Formula & Space group & System & Theory & Remark & Result & observed \\
\hline
Sn2S3Te & Imm2 & (010) surface, 8.0 Å film & PET-MAD-S 1.6 (machine-learned potential) & - & surface energy 0.24 J/m² & - \\
2H-WS$_2$ & - & 2D sheet, 2 monolayers & rev-vdW-DF2 & - & cleavage energy 0.39 J/m² & - \\
(010) Ag$_2$Se surface & Cmcm, No. 63 & film 7.8 angstroms in thickness & PBEsol & - & electron affinity 4.20 eV & - \\
(11$\bar{2}$0) 2H-CuInO$_2$ surface & P6$_3$/mmc, No. 194 & film 6.7 angstroms in thickness & LDA+U & doubtful: it includes the strain energy of another functional's geometry & surface energy 1.21 J/m² & - \\
(11$\bar{2}$0) CdHgSeTe surface & R3m, No. 160 & film 4.5 angstroms in thickness & HSE06 & - & theoretical smallest direct gap 2.245 eV & - \\
Li4BaP2 & I41/amd & neutral P interstitial, 28-atom cell, from the pure elements & MACE-MPA-0 (machine-learned potential) & - & defect formation energy 0.37 eV & - \\
NiPt & - & (110) slab, parent-cubic {100} orientation, thickness of about 12 Å, with replacement of the outermost platinum by iron & PBE & - & net moment 0.99 μB per atom & - \\
(010) PtNiGeSi surface & Pmc2$_1$, No. 26 & film 18.0 angstroms in thickness & PBEsol & - & density of states within about 0.2 eV of the Fermi level 0.408 states/eV per atom & - \\
NiPS$_3$ & C2/m, No. 12 & neutral phosphorus-on-nickel antisite defect, supercell of 30 atoms & PBE & doubtful: the moment doesn't fit the electron count, so bands are partly filled on this k-mesh & net spin moment of the cell 1.321 μB; largest spin moment on one atom 1.046 μB & - \\
Cu2Sb-type MnAlGe & P4/nmm & (100) surface, 7.7 Å film & rVV10 & - & work function 4.65 eV & - \\
W2SSe3 & Pmc21 & sheet, 1 layer & r²SCAN & - & theoretical smallest direct gap 1.746 eV & - \\
(010) Zn$_3$S$_2$Se surface & Imm2, No. 44 & film 17.3 angstroms in thickness & PBEsol & - & theoretical band gap 1.88 eV & - \\
Pb2WMoO8 & C2 & In substituting for Pb (site 1 of 2), 1 in 4 & PBE & - & lattice constant a 7.736 Å; lattice constant b 12.22 Å; lattice constant c 5.456 Å; mean distance from the doped site to its 8 nearest neighbours 2.629 Å; change in volume per atom -1.770 % & - \\
rock-salt ScN & Fm-3m & (001) surface, 6.8 Å film & PBE & - & electron affinity 3.31 eV & - \\
(001) Li$_4$NH surface & I4$_1$/a, No. 88 & film 4.9 angstroms in thickness & LDA & - & theoretical band gap 1.12 eV & - \\
Cs$_3$La$_2$LuS$_6$ & C2/m, No. 12 & - & PBEsol & - & energy of formation -1.89 eV per atom & - \\
OsO2 & P42/mnm & (001) surface, 11.2 Å film & PW91 & - & work function 3.92 eV & - \\
TiWCP & R3m, No. 160 & substitutional oxygen impurity at the phosphorus site, 1 of 7 replaced & PBEsol & - & lattice constant a 3.123 Å; lattice constant c 17.51 Å; mean distance from the doped site to its 6 nearest neighbours 2.539 Å; change in volume per atom -0.980 % & - \\
6H-PbI$_2$ & P3m1, No. 156 & - & HSE06 & - & theoretical widest gap near the Fermi level 2.953 eV; theoretical gap between filled and empty levels 2.953 eV & PbI2 (hexagonal, P-3m1): band gap 2.3 eV (300 K, direct) \\
NbWTe4 & Cm & sheet, 4 layers & PBE+D3(BJ) & - & cleavage energy 0.68 J/m² & - \\
HfGeSi$_4$N$_8$ & P1, No. 1 & - & PBEsol & - & mean electron mass 0.65 electron masses & - \\
Ta$_2$N & P$\bar{3}$1m, No. 162 & - & PET-MAD-S 1.6 (machine-learned potential) & - & energy of formation -1.05 eV per atom & formation enthalpy -270.7 kJ/mol (298.15 K, combustion bomb calorimetry) \\
TiP-type ZrAs & - & neutral arsenic vacancy defect (site 1 of 2), supercell of 32 atoms & r²SCAN & - & density of states within about 0.4 eV of the Fermi level 0.452 states/eV per atom & - \\
(11$\bar{2}$0) Y$_2$SSe$_2$ surface & P$\bar{6}$m2, No. 187 & film 8.8 angstroms in thickness & HSE06@PBE & - & theoretical band gap 1.84 eV & - \\